Computed values

With HSE06, we obtain for Se substituting for N in Li8N2Te in I41md (1 in 8) a substitution energy of -0.27 eV.
With HSE06, we obtain for the (010) surface of NaO in Immm (12.1 Å film) a theoretical smallest direct gap of 2.926 eV.
With PBEsol, we obtain for tetragonal cadmium tin selenide Cd₂SnSe₄ in I4̄, #82 a mean electron mass of 0.08 m_e.
Calculations on Nb_Zn in ilmenite-type zinc metastannate (1 in 8) with SevenNet-0+D3(BJ) (machine-learned potential) yield a substitution energy of -0.78 eV.
Calculations on Ti5NbIr6 in Immm with PBEsol yield a lowest optical phonon at the zone centre (negative if imaginary) of 64.10 cm⁻¹.
With rev-vdW-DF2, we obtain for monoclinic titanium tin selenide TiSn₂Se₆ in C2/m, #12 a volume of 24.8 Å³/atom.
With r²SCAN, we obtain for Mo_W in tetragonal W-Co-Al compound WCo₂Al in P4/mmm, #123 (1 in 8) a lattice constant a of 2.704 Å, a lattice constant c of 6.563 Å, a mean distance from the doped site to its 12 nearest neighbours of 2.642 Å and a change in volume per atom of -0.065 %.
With r2SCAN+SOC, we obtain for tetragonal scandium zirconium sulfide ScZrS (100) in P4/nmm, #129 (5.4 Å film) (remark: doubtful: it includes the strain energy of another functional's geometry) a surface energy of 1.37 J/m2.
With r²SCAN, we obtain for orthorhombic Fe-Sn-Pb compound Fe₂Sn₃Pb in Fmm2, #42 a density of 9.191 g/cm³, a mean distance to the nearest neighbour of 2.794 Å, a lattice constant a of 5.364 Å, a lattice constant b of 9.598 Å, a lattice constant c of 9.474 Å and a mean distance from Sn to its 15 nearest neighbours of 3.265 Å.
Calculations on monoclinic vanadium selenide V₃Se₄ (010) in C2/m, #12 (6.7 Å film) with r²SCAN (remark: not the ground state; doubtful: this method may have relaxed the cell to another structure than the given one) yield a net moment of 1.00 μB/atom.
Calculations on L21 Co₂MnGa with PBEsol yield a lattice constant a of 5.633 Å, a density of 9.013 g/cm³, a mean distance to the nearest neighbour of 2.439 Å and a shortest distance between two atoms of 2.439 Å. In the lab, it shows a = 5.77 Å (L21 full Heusler, 300 K, powder XRD).
Calculations on orthorhombic In₂BiSe₂S₂ in Imma, #74 with PBEsol yield a density of states within about 0.4 eV of the Fermi level of 0.246 states/eV per atom.
Calculations on tetragonal magnesium manganese silicide MgMnSi (100) in P4/nmm, #129 (9.5 Å film) with r²SCAN yield a net moment of 1.14 μB/atom.
Calculations on orthorhombic Co-Cu-Al compound Co₂Cu₅Al in Pmm2, #25 with r²SCAN yield a theoretical band gap of 0.00 eV.
Calculations on HfZrSn in Pnma with PBEsol yield a lowest optical phonon at the zone centre (negative if imaginary) of 64.77 cm⁻¹.
With HISS, we obtain for the (010) surface of LaCuO3 in Pbcm (12.6 Å film) an electron affinity of 3.57 eV.
Calculations on tetragonal Y-Rh-Au compound YRhAu₂ in I4̄m2, #119 with OFR2 (remark: doubtful: it includes the strain energy of another functional's geometry) yield an energy of formation of -0.63 eV/atom.
Calculations on the (001) surface of PbVO3Cl in Pnma (7.1 Å film) with r2SCAN+rVV10 yield an ionization energy of 7.63 eV.
Calculations on cubic Zr-Co-Ni-In compound ZrCoNiIn in F4̄3m, #216 with PBEsol yield a volume of 15.0 Å³/atom.
Calculations on Hf3CSb in Cmcm with PBEsol yield an energy of formation of -0.77 eV/atom.
With PBEsol+DMFT, we obtain for V_C⁰ (next to 2 Ta and 4 Ti) in orthorhombic tantalum titanium carbide TaTi₃C₄ in Cmmm, #65 (32-atom cell) a largest lasting moment of a d shell in the paramagnet of 0.068 μB and a largest instantaneous moment of a d shell of 1.512 μB.
Calculations on V_Mn⁰ (site 2 of 2) in triclinic LiMnPO₅ in P1̄, #2 (32-atom cell, from the pure elements) with PBEsol yield a defect formation energy of 7.97 eV.
Calculations on trigonal Ti-Ag-Al compound Ti₂AgAl₃ in P3m1, #156 with PBEsol yield a density of states within about 0.4 eV of the Fermi level of 0.705 states/eV per atom.
Calculations on LaZnAs2 in P4/nmm with HSE06 (remark: doubtful) yield a density of states within about 0.2 eV of the Fermi level of 0.240 states/eV per atom.